Within MACE-MPA-0 (machine-learned potential), rocksalt ScSe (remark: without LO-TO splitting) is found to have a top optical phonon of 193 cm⁻¹.
tetragonal Bi1 O1 S1 in I4/mmm was studied in DFT-r2SCAN, where its mean electron mass equals 0.34 electron masses.
Ta2Au in Fmmm was studied in DFT-PBEsol, where its volume equals 17.2 Å³ per atom.
Within r2SCAN+rVV10, rhombohedral Ge1 S2 Sb2 Te2 in R3m (remark: without LO-TO splitting) is found to have a top optical phonon of 249 cm⁻¹.
W6PtAl in Pm-3 was studied in AM05, where its volume equals 15.1 Å³ per atom.
tetragonal As1 In4 P1 Sb2 in P-4m2 was studied in SevenNet-l3i5 (machine-learned potential), where its volume equals 32.2 Å³ per atom.
Within DFT-PBEsol, trigonal Au9 Nb2 V1 in P-3m1 is found to have a net moment of 0.61 μB per atom.
1T-HfS2 in P-3m1 was studied in N12-SX, where its theoretical band gap equals 1.92 eV. When it is measured, the band gap is 2.0 eV (indirect).
Within MS2, monoclinic As2 In2 K2 O1 in C2/m is found to have a theoretical band gap of 0.97 eV.
Within vdW-DF2, hexagonal WN in P-6m2 is found to have a volume of 11.1 Å³ per atom. As measured, it has a volume of 10.23 Å³/atom (diffraction).
Within DFT-r2SCAN, trigonal Mg5 Se2 Te4 Zn1 in P3m1 is found to have a mean electron mass of 0.18 electron masses.
Within rev-vdW-DF2, tetragonal Ba5 In1 in P4/mmm is found to have a density of states within about 0.2 eV of the Fermi level of 1.478 states/eV per atom.